First-principles data

HSEsol gives BaSrP2Se6 [P21] a net magnetic moment of 0.00 μB per atom.

r2SCAN+U gives CrTi2O5 [Cmmm] a largest atomic moment of 2.83 μB, a magnetisation of 0.00 T and a lead of parallel spins over the best other order of -249 meV per magnetic atom.

r2SCAN meta-GGA predicts that CoPtO2 [R-3m] has a formation energy of -1.08 eV per atom.

r2SCAN+rVV10 predicts that KMo2Br7 [Fmm2] has a net magnetic moment of 0.00 μB per atom.

In experiments on WP2 (Cmc21), the band gap is 0 eV (a metal, no gap). HSE06 hybrid DFT gives WP2 [Cmc21] a calculated band gap of 0.00 eV.

r2SCAN+rVV10 predicts that Rb2SbBrCl4 [P1] has a density of 3.38 g/cm³, an energy above competing phases of 20 meV/atom and a cohesive energy of 3.03 eV/atom.

HSE06 hybrid DFT predicts that vacancy-ordered double perovskite cesium hafnium bromide [Fm-3m] has a calculated band gap of 4.39 eV.

DFT (PBE) gives La4Yb3Rh4Te5 [R-3m] a calculated band gap of 0.00 eV.

r2SCAN+U+rVV10 gives Zn2FeOCl5 [Pmm2] a formation energy of -1.36 eV per atom.

r2SCAN+D3 gives S3O4Cl4 [P1] a volume of 23.5 Å³ per atom.

HSE06 with spin-orbit coupling predicts that BaAgSb [P63/mmc] has a calculated band gap of 0.35 eV.

r2SCAN+rVV10 predicts that Pb2MgF6 [R3] has a volume of 14.7 Å³ per atom.

r2SCAN meta-GGA predicts that CsPdF6 [R-3] has a volume of 17.0 Å³ per atom.

DFT (PBE) gives Eu2RhPd [Amm2] a calculated band gap of 0.00 eV.

When BaCu2Se2 (Pnma) is measured, the optical gap is 1.8 eV (roughly, at room temperature, by optical transmission and diffuse reflectance, on a polycrystal). HSE06 hybrid DFT predicts that BaCu2Se2 [I4/mmm] has a calculated least direct gap of 1.26 eV, a density of 6.44 g/cm³ and an energy above competing phases of 28 meV/atom.

DFT (PBE) gives Pb3BrF5 [P2_1/m] a calculated band gap of 3.81 eV.

In experiments on BaI2 (Pnma), the volume is 42.18 Å³/atom (diffraction). r2SCAN meta-GGA predicts that BaI2 (barium iodide) [P-62m] has a volume of 42.7 Å³ per atom.

r2SCAN+U gives NaV2F5 [I4mm] a net magnetic moment of 0.00 μB per atom.

r2SCAN meta-GGA gives MgTiRh6B [F-43m] a net magnetic moment of 0.00 μB per atom.

r2SCAN meta-GGA gives La2MgZrO6 [C2/m] a mass that the first step gives off as O2 of 5.4 %.

r2SCAN meta-GGA gives NaLi4Ba [P6_3mc] a formation energy of 0.01 eV per atom.

DFT (PBE) predicts that BeCN2 [I-4m2] has a density of 2.11 g/cm³, an energy above competing phases of 11 meV/atom and a cohesive energy of 5.97 eV/atom.

PBEsol+DMFT at 600 K with J = 1 eV, paramagnetic gives calcite-type chromium borate (j: 1.0, double counting: following, kelvin: 600) a paramagnet's gap by DMFT of 2.7 eV, a paramagnet's largest lasting local moment along one axis by DMFT of 3.0 μB and a largest instantaneous local moment along one axis by DMFT of 3.16 μB.

When YPO4 (I41/amd) is measured, the optical gap is 8.55 eV (powder, 7 K, exciton peak in VUV luminescence excitation spectrum). HSE06 hybrid DFT gives xenotime YPO4 [I41/amd] a calculated band gap of 7.82 eV.

r2SCAN+U gives Cr3WO8 [P2] a formation energy of -2.23 eV per atom.

r2SCAN+U predicts that K2FeSiO4 [Pc] has a calculated least direct gap of 2.69 eV.

r2SCAN+U+rVV10 gives V3O5F [Pmn2_1] a volume of 10.1 Å³ per atom.

r2SCAN meta-GGA gives K3Co4F13 [I4/mmm] a largest atomic moment of 2.85 μB and a magnetisation of 0.00 T.

HSE06 hybrid DFT gives TlYZr3S8 [R-3m] a calculated least direct gap of 1.54 eV.

DFT (PBE) gives YMg2NiAl2 [Cmcm] a volume of 19.4 Å³ per atom.

DFT (PBE) gives LaCo2Pt3 [P6/mmm] a largest atomic moment of 1.51 μB, a magnetisation of 0.00 T, a size of the spin polarisation at Fermi level of 0.0 % and a lead of parallel spins over the best other order of -46 meV per magnetic atom.

DFT (PBE) predicts that TaVB2 [Amm2] has a net magnetic moment of 0.00 μB per atom.